{"formula": "bixbyite dinickel trioxide", "xc": "r²SCAN+U", "V/N [Å³ per atom]": 9.4}
{"formula": "tetragonal Ba-Ca compound BaCa", "sg": "No. 129", "xc": "r2SCAN", "V/N [Å³ per atom]": 54.9}
{"formula": "hexagonal Zr-Ni-Zn compound Zr2Ni3Zn", "sg": "No. 194", "xc": "r2SCAN", "V/N [Å³ per atom]": 14.3}
{"formula": "monoclinic Cu2CoB2O6", "sg": "No. 14", "lab value": "volume = 9.90 Å³/atom (diffraction)", "xc": "r²SCAN+U", "V/N [Å³ per atom]": 9.9}
{"formula": "trigonal Ba3P2O2S6", "sg": "No. 164", "xc": "r²SCAN+rVV10", "V/N [Å³ per atom]": 24.2}
{"formula": "Cr3Ga", "sg": "Fm-3m", "lab value": "Cr3Ga (Pm-3n): volume = 12.58 Å³/atom (diffraction)", "xc": "r2SCAN", "V/N [Å³ per atom]": 13.6}
{"formula": "orthorhombic Y-Hf-Fe compound YHfFe10", "sg": "No. 47", "xc": "r2SCAN", "V/N [Å³ per atom]": 14.3}
{"formula": "tetragonal La-Mg-Zn-Ga compound LaMgZnGa2", "sg": "No. 119", "xc": "r2SCAN", "V/N [Å³ per atom]": 21.0}